First-principles data

We ran r²SCAN on Re2SeMoO12 in P4mm and found that its theoretical band gap is 0.0 eV. When cubic barium zirconium oxide (-2.4% strain applied along the [111] axis) is calculated with GLLB-SC, the mean electron mass is 0.56 electron masses. We ran PBE on Hf4CN3 in #65 (-0.5% (001) biaxial strain) and found that its lattice constant a is 6.441 Å, its lattice constant b is 9.104 Å, its lattice constant c is 3.246 Å, its density is 13.40 g/cm³, its mean distance to the nearest neighbour is 2.269 Å and its shortest distance from C to its first shell of neighbours is 2.255 Å. When SnSiO4 in Cmmm (+1.6% uniaxial strain along [100]) is calculated with PBEsol (remark: without LO-TO splitting), the top optical phonon is 814 cm⁻¹. As measured, InSb (F-43m) has a volume of 33.98 Å³/atom (diffraction). When wurtzite indium monoantimonide in #186 is calculated with PBE+D3(BJ), the volume is 35 Å³ per atom. We ran PBEsol on W3Re7 in #156 and found that its density of states within about 0.2 eV of the Fermi level is 0.941 states/eV per atom. When elpasolite-type Cs2AgInF6 (uniaxial [001] strain of +3%, laterally clamped) is calculated with r²SCAN, the energy relative to the unstrained cell is 2.356 meV/atom and the uniaxial stress, positive in tension is 1.723 GPa. When TaNbP2 in #187 is calculated with PET-MAD-S 1.6 (machine-learned potential) (remark: without LO-TO splitting), the top optical phonon is 413 cm⁻¹. When CuPt-ordered InGaAs2 in R3m (-0.5% biaxial strain in the (0001) plane) is calculated with PET-OMAD-S (machine-learned potential), the volume is 25 Å³ per atom. When Sr2ZrRuO6 in #87 (+2.4% strain applied along the [100] axis) is calculated with PBEsol, the net moment is 0.2 μB per atom. We ran PBEsol on Ge3Si3N8 in #174 (+3% biaxial (0001) strain at constant perpendicular cell length) (remark: doubtful) and found that its hole mass (harmonic mean over directions) is 2.199 m_e and its energy relative to the unstrained cell is 30.60 meV/atom. As measured, BaNi9P5 (P63/mmc) has a = 6.536, c = 10.854 Å (single crystal, single-crystal X-ray diffraction). We ran PBE on BaNi9P5 in #194 and found that its lattice constant a is 6.511 Å and its lattice constant c is 10.88 Å. When W5Co in #65 is calculated with WC, the net moment is 0.3 μB per atom. We ran LDA on Pb5SeTe4 in R-3m (-1.5% uniaxial strain along [11-20]) and found that its energy relative to the unstrained cell is 1.301 meV/atom and its uniaxial stress, positive in tension is -0.889 GPa. We ran MACE-MPA-0 (machine-learned potential) on Na2Bi2O3Se in Imm2 (remark: without LO-TO splitting) and found that its top optical phonon is 407 cm⁻¹. When In2Ga3Sb5 in #160 is calculated with LDA, the energy of formation is -0.1 eV per atom. When Co3Pd5Ni2 in #156 (+3% strain applied along the [11-20] axis) is calculated with EAM (force field), the volume is 13 Å³ per atom. We ran PBEsol on CePdBi in F-43m and found that its volume is 26 Å³ per atom. Experimentally, SnO (P4/nmm) has a band gap of 0.7 eV (indirect, approximate). When alpha-SnO in P4/nmm (started as Cmce) is calculated with r²SCAN, the theoretical band gap is 0.3 eV. When YInGa2Al2P6 in Cm is calculated with MACE-MPA-0 (machine-learned potential), the volume is 23 Å³ per atom. We ran PBE+D3(BJ) on Al4Te2SeS in #156 (P = 2 GPa) and found that its volume is 25 Å³ per atom. We ran PET-OMat-S (machine-learned potential) on CdHgSe2 in #156 (+0.75% strain applied along the [1-100] axis) (remark: without LO-TO splitting) and found that its top optical phonon is 168 cm⁻¹. We ran GFN1-xTB (tight binding) on InGa4P5 in Imm2 (+4.5% uniaxial strain along [100], other dimensions held) and found that its energy relative to the unstrained cell is 16.63 meV/atom and its uniaxial stress, positive in tension is 4.937 GPa. When RuCo2NiSi8 in #160 is calculated with PBE, the volume is 13 Å³ per atom. We ran MACE-MPA-0 (machine-learned potential) on Zr2NbSiO8 in #65 and found that its volume is 12 Å³ per atom. We ran PET-OMat-S (machine-learned potential) on antiperovskite Co3GaN and found that its energy of formation is -0.2 eV per atom. We ran PBE on Al3PAs2 in #119 and found that its lowest optical phonon at the zone centre (negative if imaginary) is 92.50 cm⁻¹, its mean electronic relative permittivity is 9.037 and its long-wavelength refractive index (mean over directions) is 3.006. When AlN (P63mc) at ambient pressure is measured, the volume is 10.43 Å³/atom (diffraction). We ran CHGNet 0.3.0+D3(BJ) (machine-learned potential) on w-aluminium nitride (P = 5 GPa) and found that its volume is 10 Å³ per atom. We ran PBEsol on LaLuO3 in Pnma (+3% uniaxial strain along [001]) and found that its longest distance from Lu to its first shell of neighbours is 2.218 Å. We ran MACE-MPA-0 (machine-learned potential) on CuFe in #166 (remark: without LO-TO splitting) and found that its top optical phonon is 245 cm⁻¹. When Mg3SSeTe in #156 (-1% strain applied along the [11-20] axis) is calculated with PBE, the mean electron mass is 0.21 electron masses. We ran r²SCAN on PbHgSeTe in #156 and found that its theoretical band gap is 0.4 eV.